At the SevenNet-l3i5 (machine-learned potential) level, HgZnSSe (P3m1) shows a volume of 25.3 Å³ per atom.

According to PBEsol, B1 YN has a volume of 14.3 Å³ per atom. Experimentally, it has a volume of 14.65 Å³/atom (diffraction).

According to rVV10, orthorhombic SnO (Pnma, orthorhombic) has a volume of 19.8 Å³ per atom. In the lab, SnO (P4/nmm) shows a volume of 17.46 Å³/atom (diffraction).

According to GFN1-xTB (tight binding), W7Mo (P-4m2) has a volume of 17.8 Å³ per atom.

According to PBE, rhombohedral Al3GaBAs5 (R3m, rhombohedral) has a volume of 22.0 Å³ per atom.

At the PBEsol level, rhombohedral Li2TaNbO6 (R3, rhombohedral) shows a volume of 10.5 Å³ per atom.

At the PBEsol level, hexagonal TaMoC2 (P-6m2, hexagonal) shows a volume of 10.7 Å³ per atom.

At the optB88-vdW level, monoclinic Ge2TeSe (Pm, monoclinic) shows a volume of 26.5 Å³ per atom.

According to PBEsol, tetragonal Pb2Si3Ge5 (I-4m2, tetragonal) has a volume of 24.9 Å³ per atom.

At the MACE-MPA-0 (machine-learned potential) level, Ga2B3N2P3 (Cm) shows a volume of 12.6 Å³ per atom.

At the PBEsol level, tetragonal Al3As2Sb (I-4m2, tetragonal) shows a volume of 24.9 Å³ per atom.

According to PBE, YAlTaNbO8 (P2) has a volume of 11.8 Å³ per atom.

At the r2SCAN level, AgNbO3 (R-3c) shows a volume of 13.5 Å³ per atom. Experimentally, AgNbO3 (Pbcm) has a volume of 12.15 Å³/atom (292 K, diffraction).

According to PBE, PbSi3C2Ge2 (Pm) has a volume of 17.5 Å³ per atom.

At the PET-OMat-S (machine-learned potential) level, rhombohedral Sn4Se7S (R3m, rhombohedral) shows a volume of 27.4 Å³ per atom.

At the LDA level, NiAs-type NiBi (P63/mmc) shows a volume of 18.6 Å³ per atom.